crystal & space group & system & method & result & experiment \\
\hline
orthorhombic Re$_{4}$PmSi$_{2}$ & No. 65 & - & r2SCAN meta-GGA & cell volume per atom 17 Å³/atom & - \\
monoclinic silica (SiO$_{2}$) & No. 4 & - & r2SCAN meta-GGA & cell volume per atom 16 Å³/atom & SiO2 (P3121): volume 12.62 Å³/atom (diffraction) \\
cubic NiCo$_{3}$ & No. 225 & double counting: fixed, kelvin: 600 & PBEsol+DMFT at 600 K with a fixed double counting & proportion of states on the magnetic ions at the poorer edge of the DMFT band gap, defined as 0 if the gap is absent or set by a broad band 0.0 %; mean long-time local moment on cobalt in dynamical mean-field theory 1.2 μ_B & - \\
defect chalcopyrite zinc indium telluride & - & - & r2SCAN meta-GGA & theoretical density 5.56 g/cc; formation energy with respect to competing phases -22 meV atom⁻¹ & density 5.83 g/cm³ (defect chalcopyrite) \\
trigonal IrTeI & No. 147 & - & r²SCAN+D4 & total magnetic moment per atom 0.0 Bohr magnetons per atom & - \\
KSc2InSe4 & P2/m & - & DD-r²SCANH with spin-orbit coupling & calculated bandgap 1.2 eV & - \\
monoclinic MoCsI$_{4}$ & No. 12 & - & r²SCAN+rVV10 & theoretical density 4.79 g/cc; formation energy with respect to competing phases 63 meV atom⁻¹; cohesive energy per atom 2.91 eV atom⁻¹ & - \\
rhombohedral ZnNa$_{2}$K$_{2}$As$_{2}$ & No. 166 & - & r2SCAN meta-GGA & theoretical density 2.52 g/cc; formation energy with respect to competing phases 32 meV atom⁻¹; cohesive energy per atom 2.13 eV atom⁻¹ & - \\